DFT results

compound; space group; system; method; remark; result; experiment
cubic PtPbSi; F-43m, cubic; -; DFT-r2SCAN; -; formation energy from the elements 0.0 eV/atom; -
zinc-blende ZnS; -; -; DFT-PBE; -; energy relative to the R3m (form 1) phase -0.94 meV per atom; -
InAl2GaSe6; -; freestanding sheet; DFT-PBE; -; conduction-band effective mass 0.39 m₀; -
monoclinic MgZnO2; Cm, monoclinic; +4.5% strain along the [010] axis, no transverse cell relaxation; r2SCAN+rVV10; -; direction-averaged hole mass mh (harmonic mean) 1.230 m₀; -
tetragonal InPbTe2; P4/mmm, tetragonal; -; DFT (LDA); -; "DOS within ~0.2 eV of EF 0.414 states/eV per atom; mean magnitude of the group velocity on the Fermi surface 5.583 10⁵ m/s"; -
orthorhombic Sn3ZnO4; Pmm2, orthorhombic; +3% biaxial strain in (001), no Poisson relaxation; PBE0@PBE; -; calculated band gap 2.2 eV; -
NbZrC2; P4/mmm; on the lattice of HfZrC2; DFT (LDA); -; calculated band gap 0.0 eV; -
Sn2HfTe4Se2; -; freestanding sheet; DFT-PBEsol; -; DOS within ~0.2 eV of EF 0.244 states/eV per atom; -
zircon-type lutetium orthovanadate; -; under uniaxial strain of +1.5% in the [001] direction; DFT-PBE; -; "lattice parameter along the a axis 7.061 angstrom; c 6.350 angstrom; theoretical density 6.082 g/cm³; mean nearest-neighbor separation 1.811 angstrom; shortest O nearest-neighbour distance 1.721 angstrom; largest O–ligand distance in the first coordination shell 1.721 angstrom"; "unstrained LuVO4 (I41/amd): a = 7.027, c = 6.231 Å (295 K, powder XRD); unstrained LuVO4 (zircon type, I41/amd): density = 6.23 g/cm³"
monoclinic SnPtSe4; P2/c, monoclinic; under uniaxial strain of -2.4% in the [010] direction; rev-vdW-DF2; doubtful: the gap is so narrow that the bands may be crossed or inverted; calculated smallest valence-to-conduction band gap at the same k-point 0.118 eV; -
trigonal Mg2STe; P3m1, trigonal; -; DFT-PBEsol; -; V/N 27 A^3/atom; -
trigonal Ir2ZnSi2; P-3m1, trigonal; -; DFT-PBE; doubtful; c 5.455 angstrom; -
tetragonal Cd2SSe; P-4m2, tetragonal; (001) in-plane biaxial strain of +3%; vdW-DF-cx; -; V/N 27 A^3/atom; -
orthorhombic InGa2AlSb4; Pmm2, orthorhombic; (001) in-plane biaxial strain of -2.4%; DFT-r2SCAN; -; calculated band gap 0.6 eV; -
cotunnite strontium fluoride; -; -; DFT-PBEsol; -; direction-averaged hole mass mh (harmonic mean) 2.040 m₀; -
orthorhombic Be3ZnO4; Amm2, orthorhombic; under uniaxial strain of +0.75% in the [010] direction; DFT-r2SCAN; -; conduction-band effective mass 0.47 m₀; -
monoclinic GeSiO4; P21, monoclinic; (100) in-plane biaxial strain of -2.4%; DFT-PBE; -; V/N 15 A^3/atom; -
cubic silver selenide (Ag2Se); Fm-3m, cubic; (001) in-plane biaxial strain of -1.2%; DFT-PBE; -; minimum optical phonon frequency ω_min at the Γ point (imaginary modes negative) 25.31 cm-1; -
cubic Sn2AuIn; Fm-3m, cubic; -; rSCAN; doubtful; "DOS within ~0.2 eV of EF 0.403 states/eV per atom; mean magnitude of the group velocity on the Fermi surface 8.106 10⁵ m/s"; -
rhombohedral SiGe; R-3m, rhombohedral; under uniaxial strain of +1% in the [0001] direction; DFT (LDA); -; "total energy per atom referenced to zero strain 1.046 meV per atom; stress along the uniaxial loading direction (positive for tension) 1.633 GPa"; -
trigonal Co5Ni2Cu; P3m1, trigonal; -; DFT-PBEsol; -; "DOS within ~0.2 eV of EF 0.941 states/eV per atom; spin polarisation near the Fermi level -65.19 %; maximum spin magnetic moment on a single atom 1.723 μ_B"; -
trigonal In2AlGaN4; P3m1, trigonal; under uniaxial strain of +1.6% in the [11-20] direction; PBE0@PBE; -; calculated smallest valence-to-conduction band gap at the same k-point 2.313 eV; -
KCuZrS3; Cmcm; -1% biaxial strain in the (100) plane; DFT (LDA); -; "direction-averaged hole mass mh (harmonic mean) 0.445 m₀; total energy per atom referenced to zero strain 1.639 meV per atom; avg. in-plane stress (+ = tension) -1.360 GPa"; -
rhombohedral SrCo2Re2O7; R32, rhombohedral; -; PBE+U; -; maximum spin magnetic moment on a single atom 2.490 μ_B; -